Ga2Al3InN6 [P1]; PET-OMAD-S (machine-learned potential); average volume per atom 11.5 Å³ per atom
MnPd intermetallic [P4/mmm, No. 123]; DFT (r2SCAN) (remark: not the ground state); theoretical band-gap energy 0.00 eV
Ti<sub>6</sub>VCrMn<sub>8</sub> intermetallic [I4/mmm, No. 139]; hybrid DFT (HSE06); theoretical band-gap energy 0.00 eV
CoFeIP, isolated sheet; DFT (LDA) (remark: doubtful); workfunction 3.22 eV
molybdenum manganese fluoride (MoMnF<sub>5</sub>) [C2/c, No. 15]; vdW-DF-C09; CBM effective mass 1.94 m₀
Fe<sub>5</sub>PdPt<sub>6</sub> intermetallic [Immm, No. 71]; EAM (force field) (remark: without LO-TO splitting); highest-frequency Γ mode without LO–TO splitting 231 cm⁻¹
ordered Sc<sub>2</sub>GeTe<sub>0.25</sub>Se<sub>0.75</sub> [R-3m, No. 166]; DFT (r2SCAN); density ρ 4.886 g/cm3; average nearest-neighbor distance 2.734 Å; unit cell dimension a 7.829 Å; lattice constant c 19.49 Å; average nearest-neighbor distance at the 6-coordinate Ge site 2.713 Å
sudovikovite (platinum diselenide); HSE06+D3(BJ); DOS within ~0.2 eV of E<sub>F</sub> 0.068 states/eV per atom
ZnGa2S2TeSe [P1], -0.8% uniaxial strain along [001]; DFT (r2SCAN); median energy of optical transitions 5.547 eV; strain energy E<sub>s</sub> 0.431 meV atom⁻¹; longitudinal stress in uniaxial tension (+) or compression (−) -0.644 GPa
ordered Cd<sub>0.25</sub>Hg<sub>0.75</sub>S<sub>0.75</sub>Te<sub>0.25</sub> [R3m, No. 160]; PET-OMat-S (machine-learned potential); Voigt–Reuss–Hill shear modulus 14.77 GPa; Hill-averaged Young's modulus 39.84 GPa; c<sub>11</sub> 67.74 GPa; c<sub>12</sub> 32.64 GPa; c<sub>13</sub> 30.30 GPa; c<sub>33</sub> 73.19 GPa
GeSe<sub>3</sub>Y<sub>4</sub> [P2/c, No. 13]; DFT (r2SCAN); average nearest-neighbor distance at the 6-coordinate Y site 2.905 Å
C<sub>18</sub>H<sub>18</sub>Cl<sub>2</sub>N<sub>2</sub>O<sub>2</sub> [P-1, No. 2], -3% biaxial strain parallel to (010); B3PW91; theoretical band-gap energy 4.24 eV
As<sub>4</sub>MgO<sub>8</sub> [P-1, No. 2]; WC; CBM effective mass 0.99 m₀
lanthanum ruthenium silicide (La<sub>3</sub>Ru<sub>2</sub>Si<sub>3</sub>) [C2/m, No. 12]; DFT (r2SCAN); E<sub>form</sub> -0.65 eV per atom
manganese copper silicide (MnCuSi) [Cm, No. 8]; DFT (r2SCAN); DOS within ~0.4 eV of E<sub>F</sub> 0.457 states/eV per atom; electron spin polarization in an energy window around E<sub>F</sub> -18.34 %; largest on-site spin moment 3.151 μB
NiCuAl<sub>2</sub> intermetallic [P4/mmm, No. 123], (001) plane strained biaxially by +2%, remaining dimensions unchanged; TM; DOS within ~0.2 eV of E<sub>F</sub> 0.248 states/eV per atom; average v<sub>F</sub> 8.796 10⁵ m/s; strain energy E<sub>s</sub> 9.481 meV atom⁻¹; average in-plane stress (tensile positive) 6.495 GPa
BeCdMg<sub>3</sub>SeTe<sub>4</sub> [Cm, No. 8]; DFT-PBEsol; incompressibility 41 GPa
ZrCo<sub>2</sub>Al intermetallic [Fm-3m, No. 225], with the lattice vectors of ZrCo<sub>2</sub>Ga; DFT (r2SCAN); magnetization M 0.25 Bohr magnetons per atom; vs measured: unstrained ZrCo2Al (Fm-3m): saturation moment per atom 0.1975 μB
TaCo<sub>2</sub> intermetallic [I4<sub>1</sub>/amd, No. 141]; DFT (r2SCAN); DOS within ~0.4 eV of E<sub>F</sub> 0.577 states/eV per atom
NiIn<sub>5</sub> intermetallic [P4/mmm, No. 123]; hybrid DFT (HSE06); DOS within ~0.2 eV of E<sub>F</sub> 0.414 states/eV per atom
Ca<sub>2</sub>Pt<sub>2</sub>In intermetallic [Immm, No. 71]; DFT (r2SCAN); average volume per atom 22.5 Å³ per atom
RhCuAl2 [P4/mmm]; BEEF-vdW (remark: without LO-TO splitting); highest-frequency Γ mode without LO–TO splitting 349 cm⁻¹
yttrium scandium aluminum nitride (YSc<sub>2</sub>Al<sub>2</sub>N<sub>5</sub>) [C2/m, No. 12], (001) plane strained biaxially by +1%, remaining dimensions unchanged; DFT-PBEsol; hole effective mass (harmonic mean over directions) 0.462 m₀; strain energy E<sub>s</sub> 3.219 meV atom⁻¹; average in-plane stress (tensile positive) 4.940 GPa
hexagonal Al<sub>4</sub>C<sub>4</sub>Si; GLLB-SC; hole effective mass (harmonic mean over directions) 1.085 m₀